Calculated properties

1. CaHoPd2 (Fm-3m), +1.5% biaxial strain in the (001) plane: GGA-PBEsol (remark: not the ground state) magnetic moment per atom 0.91 μ_B/atom
2. Sn₂ZnMgO₆ (#146), 2 GPa: HSE06@PBE calculated lowest direct bandgap 3.956 eV
3. NbAlPb₂O₆ (#38): r²SCAN calculated bandgap 1.62 eV
4. ZrSi2-type hafnium disilicide: r²SCAN DOS within ~0.2 eV of EF 0.219 states/eV per atom
5. PbAg₂PI (#156): DFT-LDA volume 24.7 Å3/atom
6. Hg₃STe₂ (#156), uniaxially strained by +0.75% along [0001]: PBE+D3 E(ε) − E(0) 0.276 meV atom⁻¹, uniaxial tensile stress (negative in compression) 0.369 GPa
7. L12 InNi₃: GGA-PBE formation energy per atom -0.05 eV per atom; vs experiment: InNi3 (P63/mmc): formation enthalpy -47.1 kJ/mol (at 298 K)
8. Cd₃SeTe₂ (#156), 6 GPa: PBE+D3 calculated bandgap 0.47 eV
9. SnTbAs (#187): DFT-LDA DOS within ~0.2 eV of EF 2.741 states/eV per atom, mean carrier speed at the Fermi energy 1.311 10⁵ m/s, near-EF spin polarization -77.45 %, maximum atom-resolved spin moment 6.520 μB
10. Cd₂STe (#156): revPBE+D3 calculated bandgap 0.21 eV
11. Ta2O5 (Pmm2), +1.2% biaxial strain in the (001) plane: GGA-PBEsol volume 12.6 Å3/atom; vs experiment: unstrained Ta2O5 (Pmmm): volume 12.73 Å³/atom (diffraction)
12. PdPtFe₂ (#123), FM state: GGA-PBE magnetic moment per atom 1.64 μ_B/atom
13. Ru₂SrBaO₆ (#44), ε = +3% along [010], all other strain components zero: AM05 DOS within ~0.2 eV of EF 0.742 states/eV per atom, near-EF spin polarization -1.66 %, maximum atom-resolved spin moment 0.808 μB
14. rubidium hexafluoroantimonate (#148), in the unit cell of RbAsF₆: r²SCAN mean nearest-neighbour distance 2.017 angstrom, avg. NN distance at the Sb site (6 neighbors) 1.893 angstrom
15. CuAu-I ordered GaInAs₂: r²SCAN formation energy per atom -0.40 eV per atom
16. CdMnTe₂ (#160), spins antiparallel between neighbouring (101̄1) planes: GGA-PBEsol maximum atom-resolved spin moment 4.101 μB, energy relative to the FM-initialized state -115.1 meV per Mn atom
17. 1T-niobium(IV) selenide (#164), biaxial ε∥ = -1%, (0001) plane: r2SCAN+rVV10 (remark: without LO-TO splitting) highest-frequency Γ mode without LO–TO splitting 315 cm^-1
18. LiCaMg2 (P4/mmm), +3.6% biaxial strain in the (001) plane, other dimensions held: GGA-PBEsol min. optical phonon freq. at Γ (imag. as negative) 145.9 cm^-1
19. alpha-disodium disulfide, +2% equibiaxial strain in (0001), other strain components zero: GLLB-SC effective mass of electrons 0.42 m0
20. trigonal tellurium (#152): GGA-PBE C33 64.34 GPa, C44 29.55 GPa, ν (Hill average) 0.211, aggregate compressional wave velocity VP 2.583 km/s, shear sound speed (polycrystalline) 1.564 km/s, Debye temperature from elastic wave velocities 157.6 K; vs experiment: C33 71.7 GPa (trigonal, single crystal, 298 K), C44 31 GPa, Poisson's ratio 0.33 (hexagonal), longitudinal speed of sound 2610 m/s, or 2.61 km/s (hexagonal, 293 K), transverse speed of sound 1.41 km/s (polycrystal, 98% dense, ultrasonic pulse-echo), Debye temperature 152 K (calorimetric, handbook value)
21. Ta3AlC2 (P63/mmc), -1.5% uniaxial strain along [0001]: DFT-LDA calculated bandgap 0.00 eV
22. hexagonal close-packed ruthenium metal, biaxial ε∥ = -1%, (0001) plane: EAM (force field) E(ε) − E(0) 6.239 meV atom⁻¹, average in-plane stress (tensile positive) -7.767 GPa
23. Nb₂CaBaO₆ (#44): MACE-MPA-0 (machine-learned potential) formation energy per atom -2.87 eV per atom
24. cubic BZO (#221): GGA-PBEsol compression modulus 163 GPa
25. wurtzite gallium(III) antimonide (#186), uniaxially strained by -1.5% along [112̄0]: SevenNet-0 (machine-learned potential) volume 29.9 Å3/atom
26. CdMg₃N₂I₂ (#35): GGA-PBEsol effective mass of electrons 0.26 m0
27. ilmenite-type magnesium metastannate: HSEsol calculated bandgap 4.07 eV; vs experiment: MgSnO3 (phase not stated): optical gap 3.38 eV (film, direct allowed, spray-deposited from 1:1 Mg:Sn solution, annealed at 500 C, Tauc plot)
28. V₃GeSe₈, 2D sheet, biaxially strained in plane by +1.2%: GGA-PBE mean nearest-neighbour distance 2.515 angstrom, vertical distance between the top and bottom atoms 3.027 angstrom, minimum distance from Se to its nearest neighbors 2.501 angstrom, maximum first-shell bond length around selenium 2.603 angstrom
29. La5YO9 (R3), +3.6% biaxial strain in the (0001) plane, other dimensions held: GGA-PBEsol hole effective mass mh* harmonically averaged over directions 2.165 m0
30. MoZrO₅ (#107): SCAN calculated bandgap 1.20 eV
31. Zn₂Mg₃O₅ (#12), uniaxially strained by +3% along [001]: GGA-PBE effective mass of electrons 0.28 m0
32. Ti4NbN5 (R-3m): PET-MAD-S 1.6 (machine-learned potential) formation energy per atom -1.82 eV per atom